Computed values

HSE06@PBE gives monoclinic Sn3PtSe8 (C2/m, monoclinic) (+0.5% biaxial strain in the (001) plane) a calculated E_g^dir of 1.378 eV.
GGA-PBEsol gives hexagonal La2O3 (P-3m1) an average volume per atom of 16.1 Å3/atom. Measurements on La2O3 (Ia-3) find a volume of 18.62 Å³/atom (diffraction).
GGA-PBEsol gives Ni3S4 (Fd-3m) an E_f of -0.49 eV atom⁻¹. In the lab, Ni3S4 (Fd-3m) shows a formation enthalpy of -301.2 kJ/mol (298 K).
PBE+D3(BJ) predicts that tetragonal ZnSn3O4 (P4mm, tetragonal) has an E_f of -1.26 eV atom⁻¹.
PBE+D3(BJ) gives ZrPtS4 (P2/m) (-2% biaxial strain in the (100) plane) a hole conductivity effective mass (directional harmonic mean) of 0.529 mₑ, a strain energy per atom of 7.734 meV atom⁻¹ and a mean in-plane normal stress in the tension-positive convention of -3.041 GPa.
MACE-MPA-0 (machine-learned potential) predicts that monoclinic AlGaAs2 (Cm, monoclinic) has an E_f of -0.42 eV atom⁻¹.
r²SCAN predicts that rhombohedral Al2PAs (R3m, rhombohedral) has a hole conductivity effective mass (directional harmonic mean) of 0.307 mₑ.
PW91 gives BaB2ZrO6 (R-3) (-1% biaxial strain in the (0001) plane) an average electron effective mass of 1.61 mₑ.
DFT-LDA gives orthorhombic Sr2SnTiO6 (Amm2, orthorhombic) an average volume per atom of 12.3 Å3/atom.
PET-OMat-S (machine-learned potential) gives tetragonal Sr3Zr3In2N2 (P-4m2, tetragonal) (+1.2% biaxial strain in the (001) plane) a strain energy per atom of 2.657 meV atom⁻¹ and a mean in-plane normal stress in the tension-positive convention of 1.518 GPa.
DFT-LDA gives a sheet of Ga6Se5S (remark: doubtful) a hole conductivity effective mass (directional harmonic mean) of 3.175 mₑ.
MACE-MPA-0 (machine-learned potential) gives MnBi (P63/mmc) (at 3 GPa) an average volume per atom of 21.7 Å3/atom. Measurements on MnBi (P63/mmc) at ambient pressure find a volume of 24.50 Å³/atom (diffraction).